Calculated properties

AlGaS3(100) slab (#12), thickness t = 7.6 Å by HSE06@PBE → ionization energy 6.9 eV
SnHfTeSSe2, atomically thin sheet by LAK (remark: doubtful) → ionization energy 5.5 eV
ZnCdS2(11-20) slab (#160), thickness t = 7.9 Å by GGA-PBEsol → ionization energy 6.0 eV
Rb2Se3(110) slab (#36), thickness t = 6.2 Å by PBE+D3 → ionization energy 3.6 eV
SnSb2Te4, atomically thin sheet by PW91 → ionization energy 5.0 eV
cubic strontium fluoride(110) slab, thickness t = 12.0 Å by HSE06@PBE → ionization energy 8.3 eV; vs experimental value: SrF2 (Fm-3m): ionisation energy 10.96 eV (printed as work function, Fermi energy plus half the gap)
silicon dioxide, (0001)-oriented slab, thickness ≈ 9 Å, S substituted for the outermost O by WC → ionization energy 7.1 eV
AlGaN2(11-20) slab (#156), thickness t = 4.7 Å by PBE0@PBE → ionization energy 6.7 eV
Al4GaSb5(100) slab (#44), thickness t = 4.4 Å by r2SCAN meta-GGA → ionization energy 5.3 eV
WMoSe4 (C2/m), sheet, 2 layers by PBE+D3(BJ) → ionization energy 5.0 eV
zinc-blende aluminum nitride(110) slab, thickness t = 7.7 Å by r2SCAN meta-GGA → ionization energy 5.6 eV; vs experimental value: AlN (P63mc): ionisation energy 9.5 eV (air-exposed epitaxial film, unchanged after sputter and anneal, synchrotron ARUPS)
germanium monotelluride, (10-10)-oriented slab, thickness ≈ 7 Å, S substituted for the outermost Te by r2SCAN+SOC → ionization energy 5.0 eV
GaAlAs2, (11-20) film, about 8 Å thick ({110} on the underlying cubic axes), with P for the outermost As by HSE06@PBE → ionization energy 5.8 eV
ReNbS4, Ta at the Nb position in a sheet, doped with 25% tantalum by SCAN → ionization energy 6.0 eV
TaBiBa2O6(010) slab (#12), thickness t = 12.1 Å by GGA-PBEsol → ionization energy 5.2 eV
α-quartz BeF2 (P3121), (0001) surface, 8.7 Å film by GGA-PBEsol → ionization energy 9.6 eV
GaInSc2N4(010) slab (#11), thickness t = 6.3 Å by GGA-PBEsol → ionization energy 4.2 eV
CdMgSe2(11-20) slab (#156), thickness t = 8.6 Å by GGA-PBEsol → ionization energy 6.2 eV
InSbSe3, neutral vacancy on the Se sublattice (next to 3 Sb) in a sheet, periodic cell with 35 atoms by HSE06 hybrid DFT (remark: doubtful) → ionization energy 5.9 eV
thorium orthosilicate(110) slab (#141), thickness t = 7.6 Å by DFT-LDA → ionization energy 7.3 eV
CdTeMoO6 (P-421m), sheet, 1 layer by SCAN → ionization energy 8.3 eV
InScN2(110) slab (#123), thickness t = 11.3 Å by HSE06 hybrid DFT → ionization energy 4.1 eV
Bi2Te2Se (#166), atomically thin sheet, 3-layer slab by DFT-LDA → ionization energy 5.3 eV
rhombohedral aluminium carbide(11-20) slab, thickness t = 6.7 Å by GGA-PBE → ionization energy 4.7 eV
AlGa3P3As(11-20) slab (#160), thickness t = 7.8 Å by GGA-PBEsol → ionization energy 5.4 eV
Al2InSb3(010) slab (#44), thickness t = 20.2 Å by GGA-PBE → ionization energy 4.7 eV
wurtzite zinc(II) selenide(10-10) slab (#186), thickness t = 10.3 Å by HSE06@PBE → ionization energy 6.3 eV; vs experimental value: ZnSe (F-43m): ionisation energy 6.7 eV (sum of band gap and electron affinity)
gallium(II) selenide, atomically thin sheet by HSE06@PBE → ionization energy 6.1 eV
black orthorhombic cesium lead triiodide(010) slab, thickness t = 4.9 Å by HSEsol → ionization energy 6.7 eV; vs experimental value: CsPbI3 (orthorhombic perovskite, Pnma): ionisation energy 6.25 eV (film, UPS with fitted band onset)
rutile hafnia(001) slab, thickness t = 9.7 Å by GGA-PBE → ionization energy 6.0 eV
ZrTiO4 (Pmma), (100) surface, 3.9 Å film by HSE06 hybrid DFT → ionization energy 8.1 eV
Ge4Si(001) slab (#12), slab thickness 16.5 Å, H-passivated by DFT-LDA → ionization energy 4.6 eV